DFT results

* Zr3Ti2Ir3 (P63/mcm): r²SCAN average volume per atom 17.8 Å^3/atom
* LiBiTe2 (I41/amd): HSE calculated lowest direct bandgap 0.71 eV
* Bi2O2(TeO3) (Cmc21): r²SCAN+D3 magnetic moment per atom 0.00 μB per atom
* TiRuO4 (Cmmm): r²SCAN average volume per atom 10.6 Å^3/atom
* Ca2LaP2 (I4mm): r²SCAN ΔE_f -1.27 eV atom⁻¹
* Cs2CuSbCl6 (Fm-3m): HSE calculated lowest direct bandgap 2.83 eV
* Mn2Ni4ZnAl (P4/mmm): r²SCAN maximum atomic magnetic moment μ_max 3.68 μB, μ_0M_s 1.22 T, absolute value of the spin polarization at E_F 46 %, energy by which FM order is favored over the best competing order 64 meV per magnetic atom
* LiCu3O4 (Pm-3n), compare: mixture: GGA-PBE volume per atom (PBE) 9.88 Å^3/atom, formation energy (DFT-PBE) -0.816 eV atom⁻¹, max. atomic moment μ_max (PBE) 0.00 μB
* Na2CdSe2 (P3m1): r²SCAN magnetic moment per atom 0.00 μB per atom
* SrPa2O6 (P-3m1): PBEsol, harmonic PBEsol frequency of the lowest zone-center optical mode (imaginary given as negative) 89 cm-1, GGA-PBEsol frequency of the top Gamma-point phonon excluding the LO shift 714 cm-1, minimum phonon wavenumber over wave vectors that double the unit cell (DFT-PBEsol, negative when imaginary) 46 cm-1, most negative imaginary-mode wavenumber calculated with the PBEsol functional (0 if none) 0 cm-1, highest phonon frequency calculated with PBEsol 715 cm-1, centroid of the PBEsol phonon density of states 312 cm-1
* LiCrVCl6 (Pnn2): GGA-PBE ΔE_f -1.33 eV atom⁻¹
* ZrW2Si6 (I4/mmm), no spin: r²SCAN modulus of rigidity 162 GPa, Young's modulus 379 GPa
* Li2Th3Sb2O4 (I4/mmm): GGA-PBEsol average volume per atom 18.0 Å^3/atom
* Cs2AuGaCl6 (I4/mmm), no spin: r²SCAN+rVV10 ΔE_f -1.58 eV atom⁻¹
* CuFeBr4 (P-42c): r²SCAN+U+rVV10 maximum atomic magnetic moment μ_max 3.83 μB, μ_0M_s 0.00 T, energy by which FM order is favored over the best competing order -8.1 meV per magnetic atom
* Ba2AgRuO5 (P4/mmm): r²SCAN linear response spin-wave bandwidth (linear response) 79 meV, Curie-Weiss temperature from linear response -430 K, magnon velocity from linear response 46.0 km s⁻¹
* S3O4Cl4 (P1): HSE calculated lowest direct bandgap 3.74 eV
* Ni2P2O7 (P-31m), gap: HSE06, wavelength: 589, thickness: 500: r²SCAN+U calculated Kane parameter E_p for the transition across the lowest direct bandgap 0.14 eV
* La2C2Te (C2/m): r²SCAN mass density 6.01 g/cc, E_hull (compound itself excluded from the hull) -74 meV per atom, D(E_F) 0.38 per eV per atom
* TiSnF8 (Cmmm): r²SCAN+rVV10 bulk modulus B_0 63 GPa
* VNiAs2 (Pnma): r²SCAN average volume per atom 14.1 Å^3/atom
* K2ZrSiO5 (P63/mmc): an optimally tuned hybrid with spin-orbit coupling calculated electronic band gap 6.35 eV
* BeSiN2 (P-3m1): r²SCAN+rVV10 average volume per atom 8.7 Å^3/atom [expt.: BeSiN2 (Pna21): volume 8.36 Å³/atom (diffraction)]
* Li5Cr2RuO8 (C2): r²SCAN average volume per atom 8.5 Å^3/atom
* Hf4ZrTi (P-6m2): GGA-PBE ΔE_f 0.02 eV atom⁻¹
* LiRhSnO4 (Imma): r²SCAN ΔE_f -1.63 eV atom⁻¹
* LiCo5 (P-62m): r²SCAN magnetic moment per atom 1.43 μB per atom
* B2 TaRu (Pm-3m): r²SCAN maximum atomic magnetic moment μ_max 0.51 μB, μ_0M_s 0.20 T, absolute value of the spin polarization at E_F 59 %, energy by which FM order is favored over the best competing order 5 meV per magnetic atom
* Ti2VIr3Ga3 (P63/mmc): GGA-PBE ΔE_f -0.60 eV atom⁻¹
* Sc2Ni3Sn2 (P-4m2): GGA-PBE ΔE_f -0.58 eV atom⁻¹
* FePO4 (C2221): r²SCAN+U ΔE_f -2.17 eV atom⁻¹ [expt.: FePO4 (phase not stated): formation enthalpy -299.6 kcal/mol (298 K)]
* Co3MnF12 (P-1): HSE maximum atomic magnetic moment μ_max 3.16 μB, μ_0M_s 0.34 T, energy by which FM order is favored over the best competing order -57 meV per magnetic atom